Computed values

[HSE] AlRhU (P-62m), +2.25% [0001] uniaxial strain: net spin moment = 0.76 μB/atom; vs observed: unstrained AlRhU (P-62m): saturation moment per atom 0.35 μB (single crystal, 2 K, SQUID magnetometry)
[PET-OMat-S (machine-learned potential)] Ag2SmLiP2 (P-3m1): elastic stiffness constant C44 = 33.00 GPa, Poisson's ratio from the Hill-averaged bulk and shear moduli = 0.296, aggregate compressional wave velocity V_P = 4.370 km/s, transverse sound velocity v_t of the polycrystalline aggregate = 2.352 km/s, Debye temperature Θ_D from the average sound velocity = 297.7 K